Computed values

Calculations on hexagonal Hg3AsS4Br in P6_3mc, no. 186 (at the r²SCAN equilibrium geometry) with r²SCAN0 yield a calculated min. direct gap of 3.48 eV. Calculations on sulvanite Cu3NbS4 (at the r²SCAN equilibrium geometry) with CAM-B3LYP yield a calculated min. direct gap of 5.91 eV. Calculations on Ruddlesden–Popper Sr3Ti2O7 with PBE+D3 yield a calculated min. direct gap of 2.21 eV. In experiments on CsIO3 (R3m), the band gap is 4.2 eV (powder). Calculations on rhombohedral CsIO3 in R3m, no. 160 with HSEsol yield a calculated min. direct gap of 4.20 eV. In the lab, InGaO3 (β-Ga2O3 type, C2/m) shows a band gap of 3.3 eV (approximate). With QSGW with the vertex, we obtain for hexagonal InGaO3 in P63/mmc (on the r2SCAN structure) a calculated min. direct gap of 4.95 eV. Calculations on triclinic KAg2SbS3 in P-1, no. 2 (at the r²SCAN equilibrium geometry) with G0W0@r²SCAN, plus r²SCAN's shift by spin-orbit coupling yield a calculated min. direct gap of 2.80 eV. Calculations on rock-salt NaH with rVV10 yield a calculated min. direct gap of 4.71 eV. With B3LYP, we obtain for monoclinic K3CdB5O10 in P2_1/c, no. 14 (at the r²SCAN equilibrium geometry) (remark: it relaxed far from the starting structure) a calculated min. direct gap of 5.99 eV. When NaAsSe2 (gamma, monoclinic Pc) is measured, the band gap is 1.87 eV (powder, 300 K, diffuse reflectance). With B3LYP, we obtain for orthorhombic NaAsSe2 in Pbca, no. 61 (geometry optimized at the r²SCAN+rVV10 level) a calculated min. direct gap of 2.09 eV. Calculations on orthorhombic FeOCl in Pmmn, no. 59 with r²SCANh yield a calculated min. direct gap of 2.79 eV. With vdW-DF2, we obtain for CsSbSe2 in P21/c a calculated min. direct gap of 1.14 eV. Experimentally, CsCdInTe3 (C2/c) has a band gap of 1.78 eV (direct). With B3LYP, we obtain for CsCdInTe3 in C2/c (on the r2SCAN+rVV10 structure) a calculated min. direct gap of 2.40 eV. Measurements on CsCuS6 (P-1) find a band gap of 2.2 eV. With r²SCAN+rVV10, we obtain for triclinic CsCuS6 in P-1, no. 2 a calculated min. direct gap of 1.16 eV. In experiments on SrSe (Fm-3m), the smallest direct gap is 4.47 eV (NaCl structure, 2 K, at X). With r²SCAN+D4, we obtain for B1 SrSe a calculated min. direct gap of 3.23 eV. With r²SCAN+D4, we obtain for rock-salt CrN in Fm-3m, no. 225 a calculated min. direct gap of 0.64 eV. In the lab, AgInO2 (R-3m) shows a smallest direct gap of 3.0 eV (3-layer polytype, powder, diffuse reflectance). With r²SCANh, we obtain for 3R-AgInO2 (at the r²SCAN equilibrium geometry) a calculated min. direct gap of 2.31 eV.